According to r²SCAN+rVV10, ferrite (Fe) has a net moment of 2.62 μB/atom. As measured, Fe (Im-3m) has a saturation moment per atom of 2.2 μB (bcc). At the HSE06@PBE level, antifluorite Na2Se (space group Fm-3m, No. 225) ((110) plane strained biaxially by +1%) shows a theoretical band gap of 2.89 eV. According to DFT (PBE), ordered Sc0.6Al0.4N (space group I4/mmm, No. 139) has a shear modulus (Hill average) of 157.8 GPa, a Young's modulus (Hill average) of 377.1 GPa, an elastic constant C11 of 420.8 GPa, an elastic constant C12 of 50.30 GPa, an elastic constant C13 of 129.1 GPa and an elastic constant C33 of 398.9 GPa. At the DFT (PBEsol) level, Na2MgZnAs2 (space group P-4m2) (+1% biaxial strain in the (001) plane) shows a volume of 21.4 Å³/atom. At the DFT (PBEsol) level, H2CdGeO4 (space group Pm, No. 6) ((001) plane strained biaxially by -2%) shows a hole mass (harmonic mean over directions) of 1.512 m_e, an energy relative to the unstrained cell of 5.745 meV/atom and a mean in-plane stress, positive in tension of -4.881 GPa. At the DFT (PBEsol) level, MgZn3O4 (space group Pmm2) (at 5 GPa) shows a longest distance from Mg to its first shell of neighbours of 1.946 Å and a change in volume of -3.305 %. At the HSE06@PBE level, Mg2ZnCl6 (space group C2/m) (-1% biaxial strain in the (100) plane) shows a theoretical smallest direct gap of 6.188 eV. According to DFT (PBEsol), MgZn5O6 (space group R3) (+2% biaxial strain in the (0001) plane, other dimensions held) has a mean distance to the nearest neighbour of 2.000 Å, a shortest distance from O to its first shell of neighbours of 1.998 Å and a longest distance from O to its first shell of neighbours of 2.018 Å. According to DFT (PBE), calcite-type CdCO3 (-3.6% (10-10) biaxial strain, out-of-plane dimension fixed) (remark: without LO-TO splitting) has a top optical phonon of 1408 cm-1. When unstrained CdCO3 (R-3c) is measured, the highest zone-centre phonon is 1393 cm⁻¹ (powder, Raman at ambient conditions). According to DFT-LDA, Sr2TiMoS6 (strontium titanium molybdenum sulfide) (space group I4/m, No. 87) (remark: doubtful: it includes the strain energy of another functional's geometry) has an energy of formation of -1.48 eV/atom. According to DFT-LDA, intermetallic IrCo2Ag (space group P3m1, No. 156) has a net moment of 0.88 μB/atom. At the DFT (PBEsol) level, Sc2YInN4 (scandium yttrium indium nitride) (space group Pmm2, No. 25) shows a hole mass (harmonic mean over directions) of 0.364 m_e, a shear modulus (Hill average) of 124.4 GPa, a Young's modulus (Hill average) of 306.0 GPa, a Poisson's ratio (Hill average) of 0.230 and a longitudinal speed of sound in a polycrystal of 7.769 km/s.